Simulation summary

Calculations on triclinic CrSr2N3 (space group P-1) with HSE06 hybrid DFT yield an average volume per atom of 15.4 Å3/atom. As measured, CrSr2N3 (P-1) has a volume of 15.60 Å³/atom (173 K, diffraction).